Q: What does DFT (r2SCAN) give for Fe$_{3}$Al$_{4}$Ti$_{9}$N$_{16}$ [P3m1]?
A: The volume is 10 Å³ per atom.

Task: estimate the DFT (r2SCAN) result for Ta$_{2}$Fe$_{4}$InGa [P4/mmm].
Answer: volume 14 Å³ per atom

Task: estimate the DFT (r2SCAN) result for Tl$_{2}$Pb$_{2}$O$_{3}$ [I2$_{1}$3].
Answer: volume 28 Å³ per atom

Task: estimate the DFT (r2SCAN) result for Rh$_{2}$Te [Fm$\bar{3}$m].
Answer: volume 18 Å³ per atom

Q: What does r²SCAN+rVV10 give for ZnAlAsSe [R3m]?
A: The volume is 23 Å³ per atom.

Q: What does DFT (r2SCAN) give for hcp Hf [P63/mmc]?
A: The volume is 22 Å³ per atom.
When it is measured, the volume is 22.35 Å³/atom (diffraction).

Q: What does DFT (r2SCAN) give for MnCo$_{4}$In$_{11}$ [P2/m]?
A: The volume is 20 Å³ per atom.

Q: What does r²SCAN+rVV10 give for AlTiN2 [P4/mmm]?
A: The volume is 9 Å³ per atom.

Task: estimate the r²SCAN+U+rVV10 result for Cu2HfO3 [Pmmn].
Answer: volume 12 Å³ per atom

Q: What does DFT (r2SCAN) give for LiAlO$_{2}$ [P$\bar{4}$m2]?
A: The volume is 10 Å³ per atom.
In experiments on LiAlO2 (P41212), the volume is 10.52 Å³/atom (diffraction).

Q: What does revTPSS give for ScIr$_{3}$B [Pm$\bar{3}$m]?
A: The volume is 14 Å³ per atom.
In experiments on ScIr3B (Pm-3m), the volume is 12.79 Å³/atom (diffraction).

Q: What does DFT (r2SCAN) give for CsNb$_{2}$O$_{6}$ [Fd$\bar{3}$m]?
A: The volume is 16 Å³ per atom.

Task: estimate the DFT (r2SCAN) result for C$_{8}$F [P$\bar{6}$m2].
Answer: volume 10 Å³ per atom

Q: What does vdW-DF3-opt2 give for BeRe$_{2}$O$_{8}$ [C2/m]?
A: The volume is 14 Å³ per atom.

Task: estimate the DFT (r2SCAN) result for Pb$_{4}$Ta$_{6}$O$_{19}$ [I23].
Answer: volume 15 Å³ per atom

Task: estimate the DFT (r2SCAN) result for Cu$_{3}$RuO$_{6}$ [R$\bar{3}$].
Answer: volume 10 Å³ per atom

Task: estimate the optB86b-vdW result for Ge$_{2}$SeS [P2$_{1}$/m].
Answer: volume 22 Å³ per atom

Task: estimate the r²SCAN+rVV10 result for InGa$_{3}$S$_{4}$ [Pnma].
Answer: volume 23 Å³ per atom

Task: estimate the DFT (r2SCAN) result for IrPt3Cu4As [Amm2].
Answer: volume 14 Å³ per atom

Q: What does r²SCAN+rVV10 give for HfSe2S [P21/m]?
A: The volume is 22 Å³ per atom.

Q: What does DFT (r2SCAN) give for Nb$_{9}$AuIn [I4mm]?
A: The volume is 18 Å³ per atom.

Task: estimate the DFT (r2SCAN) result for A15 Nb$_{3}$Si.
Answer: volume 17 Å³ per atom
In the lab, Nb3Si (Pm-3m) shows a volume of 18.79 Å³/atom (diffraction).

Task: estimate the r²SCAN+U result for LiBaAlV2Si3O12 [P21].
Answer: volume 12 Å³ per atom

Q: What does DFT (r2SCAN) give for beta-TaON?
A: The volume is 11 Å³ per atom.
When it is measured, the volume is 10.76 Å³/atom (diffraction).